Simulation summary

Crystal & Symmetry & Method & Remark & Mean atomic volume [Å³ per atom] & measured \\
\hline
Ag$_{3}$AuIn$_{4}$Sn$_{4}$ & P$\bar{4}$3m & DFT-PBEsol & - & 24.1 & - \\
Mo4W5Ir3Pt3Al9 & P1 & DFT-HSE06 & - & 15.1 & - \\
Nb$_{2}$Al$_{3}$ & C2/m & DFT-r2SCAN & - & 16.5 & - \\
Hf$_{2}$Bi$_{3}$Sb$_{3}$ & Cm & DFT-PBEsol & - & 25.5 & - \\
Cs$_{2}$TlSb & Imm2 & WC & - & 43.1 & - \\
Sc$_{2}$Pt$_{4}$SiGe & Amm2 & MS1 & - & 16.0 & - \\
BaMgAl$_{2}$ & C2/m & PET-OMAD-S (machine-learned potential) & - & 28.6 & - \\
BaSr$_{2}$TeS$_{2}$ & Cc & GAM & - & 34.2 & - \\
Mn$_{2}$Co$_{4}$Ga$_{2}$C & I4/mmm & DFT-PBEsol & - & 10.7 & - \\
GdFeO3-type BiMnO$_{3}$ & - & DFT-PBEsol & - & 11.7 & - \\
Y2LuSc3Pd6 & Immm & HSE12s & - & 19.7 & - \\
CuAgAl$_{2}$STe$_{3}$ & P1 & MACE-MPA-0 (machine-learned potential) & - & 27.3 & - \\
RbNiBr$_{3}$ & P6$_{3}$/mmc & DFT-HSE06 & not the ground state & 30.4 & volume 28.40 Å³/atom (diffraction) \\
CoAg$_{3}$Zn$_{4}$ & P4/mmm & DFT-r2SCAN & - & 14.5 & - \\
CuAu-ordered Ga$_{2}$AsSb & P$\bar{4}$m2 & DFT (LDA) & - & 25.0 & - \\
PdCu$_{5}$Ag$_{3}$ & Imm2 & EAM (force field) & - & 14.3 & - \\
Cs3InF4 & R3m & PET-MAD-S 1.6+D3(BJ) (machine-learned potential) & - & 26.1 & - \\
CsTl$_{2}$NbTe$_{2}$Se$_{2}$ & Fmm2 & DFT-PBEsol & - & 34.7 & - \\
PdAgO$_{2}$ & C2/m & DFT-PBEsol & - & 13.4 & - \\
SrCaAuP & Cm & DFT-PBEsol & doubtful: it relaxed to a cell whose proportions differ from the given one's by over 8% & 28.0 & - \\
Pb$_{6}$SeS$_{3}$Te$_{2}$ & C2 & DFT-PBEsol & - & 28.7 & - \\
Ag$_{3}$SnSb & P2$_{1}$/m & vdW-DF2 & - & 25.3 & - \\
Hf$_{2}$NiSi$_{2}$ & P4/mbm & MS-B86bl & - & 15.5 & - \\
Co$_{5}$Ga$_{6}$ & Immm & DFT-r2SCAN & - & 12.3 & - \\
monoclinic Ga$_{2}$S$_{3}$ & Cc & DFT-PBEsol & - & 21.2 & volume 21.34 Å³/atom (294 K, diffraction) \\
RuIr$_{3}$ & R$\bar{3}$m & DFT-PBEsol & - & 13.9 & - \\
Ti$_{6}$C$_{5}$ & C2/m & DFT-PBEsol & - & 10.8 & - \\
ScAu$_{2}$Zn & Fm$\bar{3}$m & PET-MAD-S 1.6 (machine-learned potential) & - & 17.3 & - \\
tetragonal RbK₂MoSe₄ & I4̄2m & MACE-MPA-0 (machine-learned potential) & - & 34.4 & - \\
KAg3Cl5F & Amm2 & DFT-PBEsol & - & 23.4 & - \\
Zr$_{2}$SeS & Imma & DFT-PBEsol & - & 18.5 & - \\
NbNi4Ag & F-43m & PET-OMat-S (machine-learned potential) & - & 12.8 & - \\